With DFT (PBE), we obtain for Al2NiY6 (space group Immm) a mean atomic volume of 26.5 Å³/atom.
With r2SCAN meta-GGA, we obtain for In3GaS4 (space group P-6m2) a formation energy with respect to competing phases of 21 meV per atom.
Calculations on NbMnBe (space group Cmcm) with r2SCAN meta-GGA yield a largest atomic magnetic moment of 2.68 Bohr magnetons, a magnetisation μ_0M of 0.00 T, a magnitude of the spin polarization at the Fermi level of 0.0 % and an energetic preference for ferromagnetism over the lowest-lying alternative ordering of -225 meV per magnetic atom.
With DFT (PBE), we obtain for MgNa5SiAs (space group Pmmn) a formation energy of -0.23 eV atom⁻¹.
With DFT (PBE), we obtain for Li2MoO4 (space group P63) a magnetization M of 0.00 μ_B/atom.
With r²SCAN+U+rVV10, we obtain for W2Br3Cl3 (space group Amm2) a largest atomic magnetic moment of 1.85 Bohr magnetons and a magnetisation μ_0M of 0.00 T.
With r2SCAN meta-GGA, we obtain for In2Zn4Ni9Ca3 (space group Amm2) a mass density of 6.75 g cm⁻³, a formation energy with respect to competing phases of 34 meV per atom, a cohesive energy per atom of 3.50 eV atom⁻¹ and a N(E_F) of 0.54 per eV per atom.
With r²SCAN+U, we obtain for V4AlLiO6 (space group C2) a formation energy of -2.39 eV atom⁻¹.
Measurements on GdNiO3 (Pnma) find a saturation moment per atom of 1.5 μB (powder, in a saturating field, 2 K, magnetization to 14 T). Calculations on gadolinium nickelate (space group Pnma) with DFT (PBE) yield a largest atomic magnetic moment of 6.80 Bohr magnetons, a magnetisation μ_0M of 1.69 T, a magnitude of the spin polarization at the Fermi level of 33 % and an energetic preference for ferromagnetism over the lowest-lying alternative ordering of 0.0 meV per magnetic atom.
Calculations on Al4FeRe (space group F222) with r2SCAN meta-GGA yield a formation energy of -0.27 eV atom⁻¹.
Calculations on InNaSe2 (space group I4/mcm) with an optimally tuned hybrid with spin-orbit coupling yield a calculated E_gap of 2.73 eV.
Calculations on CuMn2CsSb2 (space group I4mm) with r²SCAN+rVV10 yield a largest atomic magnetic moment of 3.83 Bohr magnetons, a magnetisation μ_0M of 0.00 T, a magnitude of the spin polarization at the Fermi level of 0.0 % and an energetic preference for ferromagnetism over the lowest-lying alternative ordering of -142.3 meV per magnetic atom.
In the lab, Al2BaSi2 (Pnma) shows a volume of 23.12 Å³/atom (10 K, diffraction). With DFT (PBE), we obtain for Al2BaSi2 (space group P-3m1) a mean atomic volume of 24.4 Å³/atom.
Calculations on RuFeKF7 (space group Imma) (element: Fe) with r²SCAN+U+V (U and V by linear response) yield a largest magnetic moment on any atom calculated with r2SCAN+U+V of 4.12 Bohr magnetons.
With r²SCAN+rVV10, we obtain for RbS (space group P63/mmc) a magnetization M of 0.00 μ_B/atom.
With r2SCAN meta-GGA, we obtain for AlNaGe2O6 (space group P-4) a formation energy of -2.20 eV atom⁻¹.
Calculations on V3LiO4 (space group I4/mmm) with HSE06 hybrid DFT yield a formation energy of -2.53 eV atom⁻¹.
With r2SCAN meta-GGA, we obtain for Cd6Sm7Si2 (space group Cmmm) a mass density of 7.57 g cm⁻³, a formation energy with respect to competing phases of 38 meV per atom and a N(E_F) of 0.78 per eV per atom.
Calculations on AlAuNi2 (space group P4/mmm) with r2SCAN meta-GGA yield a mass density of 11.13 g cm⁻³, a formation energy with respect to competing phases of 29 meV per atom, a cohesive energy per atom of 4.44 eV atom⁻¹ and a N(E_F) of 0.27 per eV per atom.
With r²SCAN+U, we obtain for FeCoBa2O6 (space group C2/m) a mass density of 5.89 g cm⁻³.
Calculations on In2Zn2S5 (space group R3m) with r²SCAN+rVV10 yield a compression modulus of 62 GPa.
With r2SCAN meta-GGA, we obtain for Be2FeO3 (space group Cm) a formation energy of -2.35 eV atom⁻¹.
With HSE06 hybrid DFT, we obtain for MgLuLiTe3 (space group R3m) a calculated minimum direct energy gap of 2.81 eV.
Calculations on MnCsF4 (space group Pbam) with r2SCAN meta-GGA yield a formation energy of -3.01 eV atom⁻¹.
With r2SCAN meta-GGA, we obtain for SnHgCs2 (space group P3121) a mean atomic volume of 50.0 Å³/atom.
With r²SCAN+rVV10, we obtain for TiTa2Tc (space group P4mm) a mean atomic volume of 16.5 Å³/atom.
With r²SCAN+rVV10, we obtain for VFeRbO4 (space group I-4) a formation energy of -2.20 eV atom⁻¹.
With r²SCAN+rVV10, we obtain for SnMn2S4 (space group Cmmm) a magnetization M of 0.00 μ_B/atom.
Experimentally, LiBF4 (P3121) has a volume of 12.67 Å³/atom (200 K, diffraction). With r²SCAN+rVV10, we obtain for lithium fluoroborate (space group I-42m) a mean atomic volume of 9.9 Å³/atom.
Calculations on OsTi3Hf2 (space group P3112) with r2SCAN meta-GGA yield a largest atomic magnetic moment of 0.74 Bohr magnetons, a magnetisation μ_0M of 0.00 T, a magnitude of the spin polarization at the Fermi level of 0.0 % and an energetic preference for ferromagnetism over the lowest-lying alternative ordering of -22 meV per magnetic atom.
Calculations on LiC6I (space group P3m1) with r²SCAN+rVV10 yield a mean atomic volume of 14.5 Å³/atom.
With r2SCAN meta-GGA, we obtain for radium telluride (space group Fm-3m) (no spin) a mass density of 6.13 g cm⁻³ and a cohesive energy per atom of 3.87 eV atom⁻¹.